Calculated properties

Compound  Space group  Case  Method  Remark  Volume [Å³/atom]  observed
cubic ordered Mo0.375W0.625  Im-3m, cubic  -  DFT (PBEsol)  -  15.6  -
trigonal AsS  P-3m1, trigonal  -  DFT-LDA  doubtful: it relaxed to a cell whose proportions differ from the given one's by over 8%  19.7  AsS (P21/c): volume 24.94 Å³/atom (293 K, diffraction)
hexagonal TiC  P63/mmc, hexagonal  pressurized to 8 GPa  GFN1-xTB (tight binding)  -  10.1  TiC (Fm-3m) at ambient pressure: volume 10.13 Å³/atom (diffraction)
trigonal HfZr3Ti3Sn  P3m1, trigonal  -  PET-MAD-S 1.6 (machine-learned potential)  -  20.6  -
monoclinic MnNi6  C2/m, monoclinic  -  MEAM (force field)  -  11.1  -
1T-Lu2CCl2  P-3m1  -  rev-vdW-DF2  -  20.1  -
NiAs-type BaO  -  pressurized to 12 GPa  PET-OMAD-S (machine-learned potential)  -  17.7  -
cubic CoAgAl2  Fm-3m, cubic  pressurized to 7.5 GPa  EAM (force field)  -  13.9  -
tetragonal AuCuBi2O2Se2  P-4m2, tetragonal  -  MACE-MPA-0 (machine-learned potential)  -  18.7  -
tetragonal Ta2MnPd9  I4/mmm, tetragonal  +2.4% [100] uniaxial strain  DFT (PBEsol)  not the ground state  14.9  -
monoclinic ordered LaTa0.5Nb0.5O4  C2, monoclinic  (100) plane strained biaxially by -1.6%  SevenNet-l3i5 (machine-learned potential)  -  13.9  -
tetragonal CuRuAl2  P4/mmm, tetragonal  -  PET-OMat-S (machine-learned potential)  -  13.4  -
BaZn2As2  P-3m1  +1% biaxial strain in the (0001) plane  PET-OMAD-S (machine-learned potential)  -  23.8  unstrained BaZn2As2 (Pnma): volume 23.19 Å³/atom (diffraction)
tetragonal In5Sn3  P4/mmm, tetragonal  -  TM  -  25.2  -
orthorhombic BaEuAg2Cu2Ge4  C222, orthorhombic  +2% [001] uniaxial strain  CHGNet 0.3.0 (machine-learned potential)  -  21.1  -
trigonal ordered GaP0.5Sb0.5  P3m1, trigonal  P3m1-ordered, unlike-pair fraction 50%  SevenNet-0 (machine-learned potential)  -  24.9  -
rhombohedral CoMn2TiO6  R3, rhombohedral  -  r2SCAN meta-GGA  -  10.1  -
tetragonal CTe2  P42/mnm, tetragonal  pressurized to 4 GPa  rev-vdW-DF2  -  26.9  -
tetragonal Nb4CrCuB4  P4/m, tetragonal  -  OFR2  -  11.3  -
tetragonal Co4Ni4N  I4/mmm, tetragonal  +2.4% [001] uniaxial strain  HSE06 hybrid DFT  doubtful  11.2  -
trigonal AuAgPd2In2  P3m1, trigonal  (0001) plane strained biaxially by +3%  r2SCAN meta-GGA  -  18.2  -
Nb2CSb MAX phase  -  -  OFR2  -  15.7  -
Ti3Se2Te4  P-6m2  -  r2SCAN+rVV10  -  26.8  -
tetragonal MgZnSiAl2  I4mm, tetragonal  +2% [110] uniaxial strain  SevenNet-0 (machine-learned potential)  -  18.0  -
trigonal ordered Ti0.25Zr0.75SSe  P3m1, trigonal  -  MACE-MPA-0+D3(BJ) (machine-learned potential)  -  22.6  -
hexagonal TaGeSe2  P63/mmc, hexagonal  -  SevenNet-l3i5 (machine-learned potential)  -  22.2  -
monoclinic ordered Rb1.5K0.5BePb  Pm, monoclinic  -  DFT (PBEsol)  -  35.5  -
trigonal LuCu3P2  P-3m1, trigonal  -  r2SCAN+rVV10+SOC  -  14.2  -
In4Al2P3Sb2As  R3  -1.5% biaxial strain in the (10-10) plane  DFT (PBEsol)  -  26.3  -
tetragonal GeBr4  I-42m, tetragonal  pressurized to 6 GPa  r2SCAN+D3(BJ)  -  25.6  GeBr4 (P21/c) at ambient pressure: volume 34.68 Å³/atom (93 K, diffraction)
orthorhombic TaPtTe5  Cmcm, orthorhombic  (010) plane strained biaxially by -3%  r2SCAN+D3(BJ)  -  26.8  -
monoclinic C4Cl6Ge2O4Ru  P21/c, monoclinic  pressurized to 1 GPa  r2SCAN+D3(BJ)  -  20.0  C4Cl6Ge2O4Ru (P21/c) at ambient pressure: volume 22.58 Å³/atom (diffraction)